trigonal WMo2TiS8 (P3m1, trigonal) by PBEsol -> density of states within about 0.4 eV of the Fermi energy 0.129 states/eV per atom
MnP-type FeAs by r2SCAN+rVV10 -> density of states within about 0.4 eV of the Fermi energy 0.253 states/eV per atom, highest spin magnetic moment among all atomic sites 1.933 Bohr magnetons [measured: ordered moment 0.5 μB (orthorhombic MnP-type, powder, for Fe, 12 K, neutron diffraction)]
triclinic NbZrSi2O8 (P1, triclinic) by PBEsol (remark: doubtful) -> density of states within about 0.4 eV of the Fermi energy 0.336 states/eV per atom
rhombohedral NbHfO4 (R-3m, rhombohedral) by r2SCAN -> density of states within about 0.4 eV of the Fermi energy 0.235 states/eV per atom